{"compound": "monoclinic thallium lead oxide Tl2Pb3O4", "space_group": "C2/c", "system": "temperature: 300", "method": "r²SCAN", "lattice thermal conductivity along the most conductive direction at room temperature (BTE, r2SCAN) [W m⁻¹ K⁻¹]": 1.26, "lattice contribution to the thermal conductivity at room temperature (directional average, single isotope per element, r2SCAN + BTE) [W m⁻¹ K⁻¹]": 0.88, "four-phonon scattering rate of heat-carrying phonons normalized to their total rate at room temperature (Boltzmann equation, r2SCAN functional) [%]": 14.6, "phonon mean free path at 50% cumulative lattice thermal conductivity at room temperature (BTE, r2SCAN) [nm]": 9.3, "aa component of the lattice thermal conductivity tensor at room temperature (BTE with r2SCAN force constants) [W m⁻¹ K⁻¹]": 1.02, "κ_lat,b (300 K, BTE, r2SCAN) [W m⁻¹ K⁻¹]": 0.50}
{"compound": "trigonal Al1 Ge2 Na1 Si1", "space_group": "P3m1", "method": "r²SCAN+rVV10", "formation energy from the elements [eV/atom]": 0.0}
{"compound": "Ca3MgC4O12", "space_group": "P21", "system": "temperature: 300", "method": "Boltzmann equation in PET-MAD, on a structure that the potential relaxed and DFT didn't", "average κL at room temperature (MLIP, BTE) [W m⁻¹ K⁻¹]": 1.75, "κph at room temperature along the most thermally conductive direction, from the BTE using a machine learning potential (MLP) [W m⁻¹ K⁻¹]": 2.20, "smallest principal value of the MLIP-based BTE lattice thermal conductivity tensor at room temperature [W m⁻¹ K⁻¹]": 1.40, "ratio of maximum to minimum directional lattice thermal conductivity at room temperature from the Boltzmann transport equation with a machine learning interatomic potential": 1.57, "average lattice thermal conductivity without isotope scattering at room temperature from the Boltzmann transport equation with a machine-learned interatomic potential [W m⁻¹ K⁻¹]": 1.78, "mean ratio of phonon linewidth to phonon frequency at room temperature from the Boltzmann equation with MLIP force constants [%]": 3.50}
{"compound": "monoclinic As2 Ca1 O6", "space_group": "C2/c", "method": "r²SCAN", "optical dielectric constant calculated with r2SCAN": 2.78}
{"compound": "hexagonal Bi1 C2 Zr3", "space_group": "P63/mmc", "method": "r²SCAN", "mass per unit volume [g/cm^3]": 8.33, "energy relative to competing phases [meV/atom]": -11, "cohesive energy [eV/atom]": 6.62, "density of states at the Fermi level [per eV per atom]": 0.32}
{"compound": "rhombohedral bismuth magnesium gallium oxide BiMg2GaO6", "space_group": "R3", "system": "carriers: electrons", "method": "full matrix elements in PBEsol, on HSE06's bands", "electron mobility calculated with full electron–phonon matrix elements [cm2/V·s]": 180}
{"compound": "LaBi2", "space_group": "C2/m", "method": "r²SCAN", "cell volume per atom [A^3/atom]": 33}
{"compound": "orthorhombic Sr-Pb compound Sr2Pb", "space_group": "Cmce", "method": "r²SCAN", "cell volume per atom [A^3/atom]": 38, "expt.": "Sr2Pb (Pnma): volume = 38.47 Å³/atom (diffraction)"}
{"compound": "K2Hg", "space_group": "Cmcm", "method": "r²SCAN", "mass per unit volume [g/cm^3]": 2.84, "energy relative to competing phases [meV/atom]": 53, "cohesive energy [eV/atom]": 0.84, "density of states at the Fermi level [per eV per atom]": 0.52}
{"compound": "(061)-oriented orthorhombic tantalum niobium boride Ta2NbB2 surface", "space_group": "Cmmm", "method": "r²SCAN", "γ_surf [J m-2]": 3.3}
{"compound": "Ru2NbIn", "space_group": "Fm-3m", "method": "r²SCAN+rVV10, harmonic", "min ω_opt(Γ) (r2SCAN, < 0 if imaginary) [cm-1]": 172, "r2SCAN frequency of the highest-lying Γ phonon before the LO-TO correction [cm-1]": 226, "r2SCAN minimum phonon frequency ω_min over cell-doubling modes (< 0 if imaginary) [cm-1]": 110, "max. imag. phonon freq. (r2SCAN, listed as negative, 0 if none) [cm-1]": 0, "highest phonon frequency calculated with r2SCAN [cm-1]": 279, "phonon DOS centroid (r2SCAN) [cm-1]": 179}
{"compound": "CdNpO4", "space_group": "Cmmm", "method": "r²SCAN+U", "K0 [GPa]": 134}
{"compound": "hexagonal zirconium titanium silicide ZrTiSi", "space_group": "P-62m", "method": "r²SCAN", "minimum eigenvalue of the electron-phonon resistivity tensor ρe-ph at room temperature [μΩ·cm]": 17.97, "electrical resistivity anisotropy ratio (max/min)": 4.18, "r2SCAN electron-phonon resistivity at 77 K in the Ziman approximation [μΩ·cm]": 3.55, "temperature coefficient of the phonon-limited resistivity at room temperature in r2SCAN [% per K]": 0.399, "Drude relaxation time at room temperature (r2SCAN) [fs]": 19.7, "Drude plasma frequency calculated with r2SCAN [eV]": 2.61}
{"compound": "ZrNb2C3", "space_group": "P-3m1", "method": "r²SCAN", "mass per unit volume [g/cm^3]": 7.33, "energy relative to competing phases [meV/atom]": 29, "cohesive energy [eV/atom]": 7.64, "density of states at the Fermi level [per eV per atom]": 0.30}
{"compound": "Sn5VO3", "space_group": "P21", "method": "r²SCAN", "maximum local magnetic moment [μB]": 0.68, "saturation magnetization [T]": 0.00, "unsigned degree of spin polarisation at EF [%]": 0.00, "ferromagnetic stabilization energy relative to the lowest competing magnetic order [meV per magnetic atom]": -7}
{"compound": "(0001)-oriented hexagonal Ba-Pd-Cu compound Ba2PdCu surface", "space_group": "P63/mmc", "method": "r²SCAN+rVV10", "workfunction [eV]": 2.6}
{"compound": "rhombohedral barium bismuth cadmium oxide Ba2BiCdO6", "space_group": "R-3", "method": "r²SCAN", "square root of the Fermi-surface average of v_F² [10⁵ m/s]": 3.06, "ħω_p,a [eV]": 2.42, "Drude plasma frequency for E ∥ b [eV]": 2.42, "plasma frequency ωp along c [eV]": 2.66}
{"compound": "CuAuO3", "space_group": "Cc", "method": "r²SCAN", "K0 [GPa]": 107}
{"compound": "orthorhombic N8 Nb1 Si4 W1", "space_group": "Pmma", "method": "r²SCAN", "cell volume per atom [A^3/atom]": 11}
{"compound": "orthorhombic scandium molybdenum technetium carbide Sc5MoTcC7", "space_group": "Amm2", "method": "anisotropic Eliashberg theory in r²SCAN", "anisotropic Eliashberg Tc (r2SCAN) [K]": 0.0}
{"compound": "orthorhombic erbium monosilicide", "space_group": "Pnma", "method": "r²SCAN+rVV10", "current spin polarization P (majority minus minority) [%]": 0.00, "square root of the Fermi-surface average of v_F² [10⁵ m/s]": 5.29, "lowest Drude plasma frequency in any crystal direction [eV]": 2.46, "bulk resistivity times mean free path, ρ0λ [10⁻¹⁶ Ω m²]": 18.2, "ρλ along the best axis [10⁻¹⁶ Ω m²]": 9.1, "resistivity × electron MFP, worst axis [10⁻¹⁶ Ω m²]": 40.8}
{"compound": "cubic magnesium gallium nitride Mg3GaN", "space_group": "Pm-3m", "method": "r²SCAN", "cell volume per atom [A^3/atom]": 15}
{"compound": "Zr2B3", "space_group": "Cmcm", "method": "r²SCAN", "modulus of rigidity [GPa]": 186, "Young's modulus [GPa]": 431}
{"compound": "orthorhombic calcium magnesium arsenide Ca2MgAs2", "space_group": "Cmc21", "system": "carriers: electrons, per-atom: 0.05", "method": "r²SCAN", "SC transition temperature (r2SCAN, electron-doped, 0.05 e⁻/atom) [K]": 0.0, "r2SCAN-based critical temperature for superconductivity in anisotropic theory under n-type doping of 0.05 electrons per atom [K]": 0.0, "e-ph coupling parameter for 0.05 excess electrons per atom using the r²SCAN functional": 0.24, "ω_log (r2SCAN, electron doping of 0.05 e/atom) [meV]": 15.9}